Calculated properties

Calculations on NiAs-type ScTe [P63/mmc] (-1.2% uniaxial strain along [0001]) with DFT-PBEsol yield a near-Fermi-level density of states (DOS, window half-width ≈ 0.2 eV) of 0.745 states/eV per atom, a mean Fermi speed of 3.502 10⁵ m/s, an orientationally averaged unscreened plasma frequency of 3.194 eV, a ħω_p,ab of 2.849 eV, a c-axis Drude plasma frequency of 3.791 eV and a direction-averaged ρλ of 17.96 10⁻¹⁶ Ω m². Calculations on TiNbC2 [P4/mmm] (1 + 1 superlattice) with DFT-PBEsol yield a mass density of 6.516 g/cm^3, a nearest-neighbor distance averaged over all atoms of 2.187 angstrom, a lattice parameter a of 3.099 angstrom, a unit cell dimension c of 4.373 angstrom, an average distance from Ti to its 6 nearest neighbors of 2.190 angstrom and an average distance from Nb to its 6 nearest neighbors of 2.190 angstrom. Calculations on zinc-blende GaAs [F-43m] with DFT-HSE06 yield a calculated lowest direct bandgap of 1.417 eV. Experiment gives GaAs (F-43m) a band gap of 1.43 eV (bulk). With DFT-PBEsol, we obtain for Cs2AgSbCl6 double perovskite [Fm-3m] a volume of 29.5 Å³/atom. When it is measured, the volume is 30.32 Å³/atom (213 K, diffraction). Calculations on wurtzite ZnSe [P63mc] with DFT-PBEsol yield a single-crystal elastic constant C33 of 124.3 GPa, a single-crystal elastic constant C44 of 23.41 GPa, a polycrystalline Poisson's ratio ν (Hill average) of 0.312, a longitudinal wave velocity of the polycrystalline aggregate of 4.391 km s⁻¹, a transverse elastic wave velocity in the polycrystal of 2.295 km s⁻¹ and a θ_D from elastic constants of 271.1 K. In experiments on ZnSe (F-43m), the longitudinal speed of sound is 4.37 km/s, the transverse speed of sound is 2.46 km/s and the Debye temperature is 276 K (calorimetric, T→0 limit from published cryogenic heat capacities). In experiments on ZnSe (sphalerite, F-43m), the Poisson's ratio is 0.28 (CVD material). With revPBE+D3, we obtain for Pb3SiO8 [Immm] (remark: doubtful: it includes the strain energy of another functional's geometry) an excess enthalpy over a mechanical mixture of P42/mnm PbO2 and P42/mnm SiO2 of 138.1 meV/atom. With DFT-PBE, we obtain for cubic Laves phase Pt2La a calculated E_g of 0.00 eV. In the lab, it shows a band gap of 0 eV (a metal, no gap). Calculations on TaNbSi [P3m1] with PET-OMAD-S (machine-learned potential) yield a bulk modulus B of 167 GPa. With PET-OMat-S (machine-learned potential), we obtain for wurtzite ZnS [P63mc] (-1% uniaxial strain along [0001]) a volume of 20.1 Å³/atom. Experimentally, unstrained ZnS (P63mc) has a volume of 19.81 Å³/atom (diffraction). Calculations on L12 ScAl3 with DFT-PBEsol yield a near-Fermi-level density of states (DOS, window half-width ≈ 0.2 eV) of 0.316 states/eV per atom, a mean Fermi speed of 7.531 10⁵ m/s, an arithmetic mean of the Voigt and Reuss shear moduli of 73.43 GPa, a VRH-averaged elastic modulus E of 173.9 GPa, a single-crystal elastic constant C11 of 185.3 GPa and a single-crystal elastic constant C12 of 45.15 GPa. As measured, ScAl3 (Pm-3m) has a shear modulus of 68 GPa (L1_2, 298 K) and a Young's modulus of 164.2 GPa (polycrystal, ultrasonic pulse echo). Calculations on fluorite CdF2 [Fm-3m] (+2.25% biaxial strain in the (001) plane) with DFT-PBEsol yield a lowest optical phonon frequency at Γ (imaginary shown as negative) of 194.2 cm^-1. With r2SCAN+rVV10, we obtain for Na2O [Fm-3m] a calculated E_g of 2.67 eV. With HSE06@PBE, we obtain for antifluorite K2Se [Fm-3m] a calculated E_g of 3.02 eV. Calculations on β-Sn [I41/amd] (-1.6% biaxial strain in the (001) plane) with PET-OMAD-S (machine-learned potential) yield a volume of 26.2 Å³/atom. Experimentally, unstrained Sn (I41/amd) has a volume of 27.05 Å³/atom (diffraction). With PET-OMat-S (machine-learned potential), we obtain for CdBi2O6 [P-31m] (remark: without LO-TO splitting) a maximum zone-center phonon frequency (no LO-TO splitting) of 534 cm^-1. With PET-OMAD-S (machine-learned potential), we obtain for orthorhombic PtSi [Pnma] an arithmetic mean of the Voigt and Reuss shear moduli of 66.19 GPa, a VRH-averaged elastic modulus E of 177.8 GPa, a polycrystalline Poisson's ratio ν (Hill average) of 0.343, a longitudinal wave velocity of the polycrystalline aggregate of 4.711 km s⁻¹, a transverse elastic wave velocity in the polycrystal of 2.305 km s⁻¹ and a θ_D from elastic constants of 313.4 K. Calculations on alpha-NbPd3 with DFT-PBEsol yield a lattice parameter a of 3.876 angstrom, a unit cell dimension c of 7.961 angstrom, a mass density of 11.45 g/cm^3 and a nearest-neighbor distance averaged over all atoms of 2.741 angstrom. As measured, it has a = 3.87, c = 7.96 Å (diffraction). With DFT-PBEsol, we obtain for rutile GeO2 [P42/mnm] a lattice parameter a of 4.430 angstrom, a unit cell dimension c of 2.886 angstrom, a mass density of 6.135 g/cm^3, a nearest-neighbor distance averaged over all atoms of 1.885 angstrom, a shortest Ge nearest-neighbour distance of 1.885 angstrom and a maximum first-shell bond length around germanium of 1.919 angstrom. As measured, it has a = 4.396, c = 2.863 Å (tetragonal) and a density of 6.28 g/cm³ (tetragonal, single crystal). Calculations on hexagonal LaCl3 [P63/m] (-4.5% biaxial strain in the (0001) plane) with DFT-PBEsol yield an elastic strain energy of 16.67 meV/atom and an average in-plane stress (σ_xx + σ_yy)/2 (tensile > 0) of -2.258 GPa. Calculations on clausthalite (PbSe) (+0.75% biaxial strain in the (001) plane) with GFN1-xTB (tight binding) yield a volume of 26.4 Å³/atom. Measurements on unstrained PbSe (Fm-3m) find a volume of 28.45 Å³/atom (120 K, diffraction). Calculations on ε-TiH2 [I4/mmm] (at 2.5 GPa) with DFT-r2SCAN yield a ρλ perpendicular to the c-axis of 16.53 10⁻¹⁶ Ω m² and a product of resistivity and electron mean free path along the c direction of 14.67 10⁻¹⁶ Ω m². With HSE06@PBE, we obtain for LiYS2 [R-3m] (on the lattice of LiYSe2) a calculated E_g of 3.34 eV. Calculations on Al2TaRu3 [P4/mmm] with PET-OMat-S (machine-learned potential) (remark: without LO-TO splitting) yield a maximum zone-center phonon frequency (no LO-TO splitting) of 372 cm^-1. With PET-OMat-S (machine-learned potential), we obtain for MgZn2Te3 [I-4m2] a formation enthalpy of -0.60 eV per atom. With DFT-r2SCAN, we obtain for MgCd2S3 [I-4m2] a calculated lowest direct bandgap of 2.265 eV. Calculations on YGa2 [P6/mmm] with DFT-PBE yield a volume of 21.2 Å³/atom. Experiment gives it a volume of 21.05 Å³/atom (diffraction). Calculations on Al4As3P [P-43m] with PET-OMAD-S (machine-learned potential) yield a formation enthalpy of -0.46 eV per atom. With DFT-PBEsol, we obtain for YLuP2O8 [I-4m2] a bulk modulus B of 152 GPa. Calculations on dolomite (CaMgC2O6) (at 9 GPa) with DFT-PBE yield a m_e* of 2.07 m_e. With PET-OMat-S (machine-learned potential), we obtain for HfVCSi [P4/mmm] (remark: without LO-TO splitting) a maximum zone-center phonon frequency (no LO-TO splitting) of 504 cm^-1. Calculations on CdCl2-type CdBr2 [R-3m] (+1.5% uniaxial strain along [11-20]) with r2SCAN+D3(BJ) yield a m_e* of 0.29 m_e. With HSE06@PBE, we obtain for rhombohedral perovskite LaAlO3 a calculated E_g of 5.72 eV. In the lab, it shows a band gap of 5.6 eV (perovskite).